First-principles data

vdW-DF-cx run on TiPdCuIn (F-43m, #216) finished: volume = 16 Å³ per atom
AM05 run on Ba4TiRu3O12 (R-3m, #166), at 7.5 GPa finished: density of states within about 0.4 eV of the Fermi level = 0.481 states/eV per atom, spin polarisation near the Fermi level = -9.49 %, largest spin moment on one atom = 0.618 μB
WC run on MgMnSe2 (P-4m2, #115) finished: net magnetic moment = 1.2 μB per atom
SevenNet-l3i5 (machine-learned potential) run on SnSe2 (Fd-3m) finished: formation energy = -0.3 eV per atom [lab value: SnSe2 (P-3m1): formation enthalpy -124.7 kJ/mol (298 K)]
PBEsol+DMFT run on CaCuO2 (Cmmm, #65), at 8 GPa finished: largest lasting moment of a d shell in the paramagnet = 0.765 μB, largest instantaneous moment of a d shell = 0.910 μB
PET-MAD-S 1.6 (machine-learned potential) run on RuSn2 (I4/mcm, #140) finished: elastic constant C44 = 49.98 GPa, Poisson's ratio (Hill average) = 0.297, longitudinal speed of sound in a polycrystal = 4.341 km/s, transverse speed of sound in a polycrystal = 2.333 km/s, elastic Debye temperature = 288.1 K
MS2 run on ordered cubic perovskite lead indium niobate finished: calculated band gap = 2.6 eV
r2SCAN run on GeSi12C (R3m), +1.5% biaxial strain in the (0001) plane, other dimensions held finished: calculated band gap = 0.0 eV
r2SCAN run on Cr7Ru (I4/mmm, #139) (remark: doubtful) finished: density of states within about 0.2 eV of the Fermi level = 0.547 states/eV per atom, spin polarisation near the Fermi level = 75.91 %, largest spin moment on one atom = 2.880 μB
r2SCAN run on Ba2HfFeO6 (Fm-3m, #225) (remark: doubtful) finished: lowest optical phonon at the zone centre (negative if imaginary) = 128.7 cm⁻¹
PBEsol run on Zr8Cr (I4/mmm, #139) finished: bulk modulus = 96 GPa
rMGGAC run on NaGeBiTe3 (P3m1, #156) finished: hole mass (harmonic mean over directions) = 0.566 m_e
OFR2 run on CaGe2S3 (P-3m1, #164) finished: volume = 21 Å³ per atom
PET-OMat-S (machine-learned potential) run on Rb2TlGaCl6 (P4/mmm) finished: volume = 32 Å³ per atom
PET-MAD-S 1.6 (machine-learned potential) run on high-pressure clinoenstatite (magnesium metasilicate), biaxially strained by +1% in the (100) plane finished: volume = 10 Å³ per atom [lab value: unstrained MgSiO3 (Pbca): volume 10.42 Å³/atom (diffraction)]
r2SCAN run on Y4ZnPdAu2Al8 (Cm), -3% uniaxial strain along [001] finished: longest distance from Zn to its first shell of neighbours = 3.065 Å, mean transverse strain = 0.767 %